crystal & symmetry & case & method & remark & WF [eV] & expt. \\
\hline
Hf3Zr2TiN6 & C2/m & (100) surface, 4.7 Å film & PBEsol & - & 3.40 & - \\
1T-titanium(IV) selenide & P-3m1, no. 164 & freestanding sheet, 3 monolayers & PBEsol & - & 5.46 & - \\
ReCoSi2 & P21 & (001) surface, 4.7 Å film & PBEsol & - & 4.56 & - \\
orthorhombic nickel monogermanide(010) slab & Pnma, no. 62 & 7.0 Å slab & AM05 & - & 4.52 & - \\
PtCu$_{4}$ & - & (001)-oriented slab, approximately 13 Å thick, {110} in cubic notation, with gold replacing the outermost copper & PBEsol & - & 5.13 & - \\
rock-salt stannous selenide(110) slab & Fm-3m, no. 225 & 6.3 Å slab & r²SCAN+rVV10 & - & 4.17 & SnSe (Pnma): work function = 3.9 eV \\
Hf$_{2}$PtCu & - & (110)-oriented slab, approximately 9 Å thick, with Au on the outermost Cu sites & PBE & - & 4.09 & - \\
CoPtNi(11-20) slab & P3m1, no. 156 & 5.2 Å slab & PBEsol & - & 4.85 & - \\
Ge$_{4}$H & - & freestanding sheet, F substituted for the outermost H atoms & optB88-vdW & - & 7.15 & - \\
InGa$_{2}$B$_{2}$P$_{5}$(100) slab & I-4m2, no. 119 & 5.4 Å slab & PBEsol & - & 4.96 & - \\
vanadium(IV) selenide & P-3m1, no. 164 & freestanding sheet, 3 monolayers & PBE+D3(BJ) & not the ground state & 5.02 & VSe2 (P-3m1): work function = 5 eV (film, 1 layer, 300 K, synchrotron photoemission) \\
MoReSe$_{4}$ & C2/m, no. 12 & freestanding sheet, 2 monolayers & PBE & - & 4.15 & - \\
BaSrBi(100) slab & Imm2, no. 44 & 7.7 Å slab & PBE+D3 & - & 1.43 & - \\
SnBiSbS$_{4}$ & - & neutral Sn vacancy (V$_{\mathrm{Sn}}$) in a sheet, 28-atom simulation cell & LDA & doubtful & 5.91 & - \\
ordered Hf$_{0.5}$Ti$_{0.5}$Si(010) slab & P2$_{1}$/m, no. 11 & 5.6 Å slab & PBE & - & 3.95 & - \\
Ge$_{3}$C(11-20) slab & P3m1, no. 156 & 3.6 Å slab & PBE & - & 4.33 & - \\